DFT results

tetragonal Bi2CoLa4 (space group No. 139) was studied in r²SCAN, where its unit-cell parameter a equals 4.997 angstrom, its lattice constant c equals 18.04 angstrom, its density equals 7.611 g cm⁻³, its avg. NN distance rNN equals 2.909 angstrom and its minimum pair distance r_min around Bi sites equals 3.378 angstrom. In the lab, CS2 (Cmce) shows a = 6.344, b = 5.524, c = 8.997 Å (single crystal, 143 K, single-crystal X-ray diffraction, on the paper's own axes). In the lab, CS2 (Cmce) at ambient pressure shows a density of 1.554 g/cm³. orthorhombic CS2 (space group No. 64) (under 2 GPa) was studied in HSE06+D3, where its unit-cell parameter a equals 5.967 angstrom, its unit-cell parameter b equals 5.196 angstrom, its lattice constant c equals 8.864 angstrom, its density equals 1.840 g cm⁻³, its avg. NN distance rNN equals 1.540 angstrom and its shortest C–X distance (X in the first shell) equals 1.540 angstrom. Within r²SCAN, tetragonal Sr4PBiS (space group No. 107) (under 1 GPa) is found to have a unit-cell parameter a of 5.382 angstrom, a lattice constant c of 16.68 angstrom, a density of 4.278 g cm⁻³ and an avg. NN distance rNN of 2.915 angstrom. Measurements on unstrained In (A6, I4/mmm) find a = 4.594 Å (293 K) and a density of 7.31 g/cm³ (298 K). Within r²SCAN, body-centered tetragonal In (uniaxial [001] strain of +2%) is found to have a unit-cell parameter a of 3.221 angstrom, a lattice constant c of 5.112 angstrom, a density of 7.191 g cm⁻³, an avg. NN distance rNN of 3.221 angstrom, a shortest In–X distance (X in the first shell) of 3.221 angstrom and a maximum first-shell bond length around indium of 3.423 angstrom.